Computed values

crystal & space group & system & theory & remark & result & expt. \\
\hline
Sc3AlN4 & P4/mmm & - & PBEsol & - & a 3.111 angstrom; lattice constant c 8.718 angstrom; density ρ 4.287 g/cm³; average nearest-neighbour interatomic distance 2.119 angstrom; shortest Sc–neighbor distance in the first coordination shell 2.108 angstrom; longest Sc bond length in the first coordination shell 2.283 angstrom & - \\
monoclinic ordered Ta$_{1.5}$Nb$_{1.5}$C$_{2}$N & No. 6 & [001] axis strained uniaxially by +3% & PET-OMAD-S (machine-learned potential) & - & average volume per atom 11.9 Å^3/atom & - \\
tetragonal Co$_{2}$PdSi$_{3}$ & No. 99 & - & LDA & - & density ρ 7.232 g/cm³; average nearest-neighbour interatomic distance 2.309 angstrom; a 3.105 angstrom; lattice constant c 14.70 angstrom; mean distance between the cobalt site and the 10 closest atoms 2.512 angstrom & - \\
monoclinic Co$_{2}$Rh$_{3}$Ru & No. 12 & under biaxial strain of +2.4% in the (001) plane, other dimensions fixed & PBEsol & - & magnetic moment per atom 0.56 μB per atom & - \\
cubic Ru$_{4}$LaAs$_{12}$ & No. 204 & using the LaRu$_{4}$P$_{12}$ cell parameters & PBE & - & electronic DOS in a window of about ±0.4 eV centered on the Fermi energy 0.194 states/eV per atom & - \\
orthorhombic SiZrO$_{4}$ & No. 65 & - & PBE0@PBE & - & theoretical VBM–CBM gap 4.15 eV & SiZrO4 (phase not stated): band gap = 6.5 eV (approximate) \\
tetragonal AlYAs$_{2}$ & No. 123 & using the ScAlAs$_{2}$ cell parameters & r²SCAN+rVV10 & doubtful & electronic DOS in a window of about ±0.2 eV centered on the Fermi energy 0.175 states/eV per atom & - \\
Mg3ZnO4 & Pm-3m & -1.6% biaxial strain in the (001) plane & PBE & - & static dielectric constant κ 13.5 & - \\
hexagonal-diamond Ge & - & (0001) in-plane biaxial strain of +3.6% & PBEsol & doubtful & lowest optical phonon frequency at Γ (imaginary shown as negative) 49.45 cm^-1 & - \\
monoclinic MnCaSSe & No. 8 & [100] axis strained uniaxially by -1.6% & PBEsol & - & longest Se bond length in the first coordination shell 2.891 angstrom; ⟨ε$_{⊥}$⟩ 0.499 % & - \\
orthorhombic Al$_{2}$InPAs$_{2}$ & No. 44 & - & PET-OMat-S (machine-learned potential) & - & formation energy -0.41 eV/atom & - \\
rhombohedral RuNi$_{2}$Co$_{2}$ & No. 166 & - & PET-OMat-S (machine-learned potential) & not the ground state; without LO-TO splitting & highest phonon wavenumber at q = 0 (without LO–TO splitting) 279 cm^-1 & - \\
orthorhombic ordered Sn$_{0.25}$Ge$_{0.75}$O$_{2}$ & No. 65 & - & HSE06@PBE & - & theoretical direct band gap 2.978 eV & - \\
HfZr2Ti3N6 & P3m1 & - & SevenNet-0 (machine-learned potential) & - & shear modulus (VRH average) 109.8 GPa; modulus of elasticity (Hill average) 289.8 GPa; C$_{11}$ 413.9 GPa; C$_{12}$ 190.7 GPa; C$_{13}$ 215.2 GPa; C$_{33}$ 345.0 GPa & - \\
orthorhombic TaBiBa$_{2}$O$_{6}$ & No. 25 & - & rVV10 & - & density ρ 6.988 g/cm³; average nearest-neighbour interatomic distance 2.152 angstrom; a 4.093 angstrom; b 8.006 angstrom; lattice constant c 5.516 angstrom; mean distance between the barium site and the 6 closest atoms 2.827 angstrom & - \\
cubic Co$_{2}$MnGe & No. 225 & - & WC & - & electronic DOS in a window of about ±0.2 eV centered on the Fermi energy 0.315 states/eV per atom; Fermi-surface average of v$_{F}$ 5.121 10⁵ m/s; near-E$_{F}$ spin polarization 98.12 %; maximum local spin moment 2.920 Bohr magnetons & ordered moment = 3.6 μB (L21, for Mn) \\
marcasite-type RuSb$_{2}$ & - & (001) in-plane biaxial strain of -2% & rev-vdW-DF2 & doubtful: the gap is so narrow that the bands may be crossed or inverted & theoretical direct band gap 0.375 eV & unstrained RuSb2 (orthorhombic marcasite-type, Pnnm): smallest direct gap = 0.79 eV (single crystal, along c, infrared reflectivity) \\
monoclinic GaInZnTe$_{4}$ & No. 5 & - & HSE06@PBE & - & theoretical VBM–CBM gap 1.64 eV & - \\
orthorhombic Re$_{3}$VP$_{4}$ & No. 25 & - & PET-OMat-S (machine-learned potential) & - & shear modulus (VRH average) 105.8 GPa; modulus of elasticity (Hill average) 274.3 GPa; ν$_{H}$ 0.297; longitudinal sound velocity v$_{l}$ (polycrystalline) 5.790 km s⁻¹; transverse elastic wave velocity in the polycrystal 3.114 km s⁻¹; Debye characteristic temperature from elastic data 429.9 K & - \\
hcp Tc & - & - & PBEsol & - & average volume per atom 14.0 Å^3/atom & volume = 14.30 Å³/atom (diffraction) \\
tetragonal Pb$_{2}$Fe$_{4}$Sr & No. 140 & - & PBE & - & formation energy 0.21 eV/atom & - \\
orthorhombic AlV$_{2}$O$_{4}$ & No. 74 & - & PBEsol & - & electronic DOS in a window of about ±0.4 eV centered on the Fermi energy 0.469 states/eV per atom; near-E$_{F}$ spin polarization 87.16 %; maximum local spin moment 2.272 Bohr magnetons & - \\
monoclinic SbTaF$_{8}$ & No. 12 & - & SevenNet-l3i5 (machine-learned potential) & doubtful: it includes the strain energy of another functional's geometry & formation energy -2.71 eV/atom & - \\
orthorhombic TaVCSn & No. 25 & - & PET-MAD-S 1.6 (machine-learned potential) & - & lowest optical phonon frequency at Γ (imaginary shown as negative) -87.57 cm^-1 & - \\